Calculations on monoclinic AgZnPO₄ (silver zinc phosphate) in P2₁/c with HSE yield a computed smallest direct gap of 3.68 eV.

With r²SCAN, we obtain for trigonal AlCNSi in P3m1 a computed smallest direct gap of 4.30 eV.

With HSE, we obtain for tetragonal CeGeO₄ (cerium(IV) germanate) in I4₁/a a computed smallest direct gap of 3.33 eV.

With r²SCAN+rVV10, we obtain for triclinic Be₂F₆KNa in P1 a computed smallest direct gap of 7.62 eV.

Calculations on monoclinic Cl₂ILa in P2₁/m with HSE yield a computed smallest direct gap of 4.08 eV.

Calculations on defect chalcopyrite zinc aluminum selenide with HSE yield a computed smallest direct gap of 3.28 eV, a theoretical density of 4.23 g/cm³ and an E_hull (compound itself excluded from the hull) of -18 meV per atom. As measured, it has a band gap of 3.52 eV (13 K, optical energy gap) and a density of 4.37 g/cm³ (direct experimental density, not x-ray).

Calculations on tetragonal CsF₅ in I4/mmm with HSE yield a computed smallest direct gap of 2.82 eV.

With r²SCAN, we obtain for tetragonal Li₂MoO₄ (lithium molybdate) in I4̄ a computed smallest direct gap of 4.74 eV.

Calculations on hexagonal AcCl₄F₂La in P6̄m2 with HSE yield a computed smallest direct gap of 5.95 eV.

With HSE, we obtain for cubic Li₃S₄Ta in P4̄3m a computed smallest direct gap of 4.49 eV.

Calculations on tetragonal BiO₈Pa₂Sb in I4̄m2 with HSE yield a computed smallest direct gap of 2.97 eV.

Calculations on tetragonal Cs₂O₇Ti₃ in P4̄2₁m with HSE yield a computed smallest direct gap of 5.62 eV.

Calculations on tetragonal NaAlBr₄ (sodium tetrabromoaluminate) in I4̄2m with r²SCAN+rVV10 yield a computed smallest direct gap of 5.07 eV.

With HSE, we obtain for orthorhombic FNb₂O₇Sb in Cmmm a computed smallest direct gap of 3.85 eV.

Calculations on rock-salt barium sulfide in Fm3̄m with HSE yield a computed smallest direct gap of 3.28 eV. In the lab, it shows a smallest direct gap of 3.94 eV (NaCl structure, 2 K, at X).

Calculations on monoclinic ClIZr in C2/m with HSE yield a computed smallest direct gap of 1.06 eV.